orthorhombic niobium rhodium phosphide NbRhP (space group Pnma) by DFT-r2SCAN => lattice constant a 6.348 Å, lattice constant b 3.748 Å, lattice constant c 7.151 Å, density 8.852 g/cm³, mean distance to the nearest neighbour 2.428 Å, mean distance from P to its 9 nearest neighbours 2.546 Å
orthorhombic Sr5Ca intermetallic (space group Pmmn), titanium substituting for calcium, 1 in 4 by DFT-r2SCAN => lattice constant a 5.917 Å, lattice constant b 12.57 Å, lattice constant c 8.503 Å, mean distance from the doped site to its 12 nearest neighbours 4.085 Å, change in volume per atom -3.785 %
orthorhombic FeAl6 intermetallic (space group Cmcm) by DFT-r2SCAN => lattice constant a 7.374 Å, lattice constant b 6.410 Å, lattice constant c 8.687 Å; vs experimental value: a = 7.437 Å (diffraction, on the paper's own axes)
monoclinic Bi3 Sb1 Y4 (space group P2/c), selenium substituting for bismuth (site 3 of 3), 1 in 12 by DFT-r2SCAN => lattice constant a 7.670 Å, lattice constant b 8.861 Å, lattice constant c 7.668 Å, mean distance from the doped site to its 6 nearest neighbours 3.092 Å, change in volume per atom -1.414 %
triclinic Bi1 S1 Sb1 Te2 (space group P1) by rev-vdW-DF2 => lattice constant a 4.240 Å, lattice constant b 7.346 Å, lattice constant c 10.11 Å
cubic In2Ge2O7, platinum substituting for indium, 1 in 8 by DFT-HSE06 => lattice constant a 9.717 Å, mean distance from the doped site to its 2 nearest neighbours 2.021 Å, change in volume per atom -0.058 %
tetragonal IrPd3 intermetallic (space group I4/mmm) by DFT-r2SCAN => lattice constant a 3.906 Å, lattice constant c 7.672 Å
tetragonal hafnium zirconium oxide HfZrO4 (space group I41md) by DFT-r2SCAN => lattice constant a 7.178 Å, lattice constant c 10.43 Å
wolframite-type ScNbO4 (space group P2/c), Ga substituting for Sc, 1 in 4 by DFT-HSE06 => lattice constant a 4.753 Å, lattice constant b 5.662 Å, lattice constant c 5.045 Å, mean distance from the doped site to its 6 nearest neighbours 2.027 Å, change in volume per atom -2.113 %
orthorhombic lead tin telluride Pb5Sn3Te8 (space group Cmmm) by DFT-r2SCAN => lattice constant a 12.94 Å, lattice constant b 12.95 Å, lattice constant c 6.490 Å
B2 IrAl (space group Pm-3m), Pt substituting for Ir, 1 in 16 by DFT-r2SCAN => lattice constant a 2.999 Å, mean distance from the doped site to its 8 nearest neighbours 2.611 Å, change in volume per atom 0.499 %
cubic IrNiCuAl intermetallic (space group F-43m) by DFT-r2SCAN => lattice constant a 5.824 Å, density 11.48 g/cm³, mean distance to the nearest neighbour 2.522 Å, shortest distance between two atoms 2.522 Å
Mg9LaY2 (space group R-3m), Sr substituting for La, 1 in 4 by DFT-r2SCAN => lattice constant a 6.088 Å, lattice constant c 29.53 Å, mean distance from the doped site to its 20 nearest neighbours 3.872 Å, change in volume per atom 0.646 %
Cu3Au-type Ni3Sn, iridium substituting for nickel, 16.7% Ir by DFT-r2SCAN => lattice constant a 3.749 Å, mean distance from the doped site to its 12 nearest neighbours 2.651 Å, change in volume per atom 5.052 %
monoclinic YAu6Al intermetallic (space group C2/m) by DFT-PBEsol => lattice constant a 9.228 Å, lattice constant b 4.302 Å, lattice constant c 7.857 Å
orthorhombic strontium magnesium zinc fluoride SrMgZn2F8 (space group Cmmm) by DFT-r2SCAN => lattice constant a 6.692 Å, lattice constant b 7.031 Å, lattice constant c 6.647 Å
In3O4 (space group I41/amd), Sn substituting for In (4-fold site), 1 in 12 by DFT-r2SCAN => lattice constant a 6.584 Å, lattice constant c 9.349 Å, mean distance from the doped site to its 4 nearest neighbours 2.342 Å, change in volume per atom 1.331 %
monoclinic Ba3Zn2Sn2 intermetallic (space group C2/m), aluminum substituting for zinc, 1 in 8 by DFT-r2SCAN => lattice constant a 12.64 Å, lattice constant b 5.055 Å, lattice constant c 8.366 Å, mean distance from the doped site to its 3 nearest neighbours 2.765 Å, change in volume per atom 0.438 %
rhombohedral Ge4 Se1 Sn3 Te6 (space group R3m), arsenic substituting for selenium, 1 in 4 by DFT-r2SCAN => lattice constant a 4.244 Å, lattice constant c 78.94 Å, mean distance from the doped site to its 6 nearest neighbours 2.916 Å, change in volume per atom -0.792 %
hexagonal Bi1 Cu1 Ge1 Y2 (space group P63/mmc), lanthanum substituting for yttrium, 1 in 12 by DFT-r2SCAN => lattice constant a 4.282 Å, lattice constant c 15.20 Å, mean distance from the doped site to its 9 nearest neighbours 3.186 Å, change in volume per atom 1.323 %
monoclinic Ta2Nb3Ru5 intermetallic (space group P2/m), lead substituting for tantalum, 1 in 6 by DFT-r2SCAN => lattice constant a 6.951 Å, lattice constant b 3.086 Å, lattice constant c 7.452 Å, mean distance from the doped site to its 8 nearest neighbours 2.739 Å, change in volume per atom 0.747 %
monoclinic Se7 Ta1 Te1 Zr3 (space group Cm) by r²SCAN+D3(BJ) => lattice constant a 14.23 Å, lattice constant b 3.719 Å, lattice constant c 12.92 Å
orthorhombic calcium copper aluminum germanide Ca2Cu4AlGe3 (space group C222), cobalt substituting for copper (site 2 of 3), 1 in 12 by DFT-r2SCAN => lattice constant a 5.714 Å, lattice constant b 5.716 Å, lattice constant c 10.43 Å, mean distance from the doped site to its 4 nearest neighbours 2.371 Å, change in volume per atom -0.295 %
beta′-MoO3 (space group P21/c) by DFT-PBEsol => lattice constant a 7.256 Å, lattice constant b 7.649 Å, lattice constant c 10.68 Å, β of the conventional cell 132.6 °; vs experimental value: a = 7.425 Å (neutron powder diffraction, on the paper's own axes)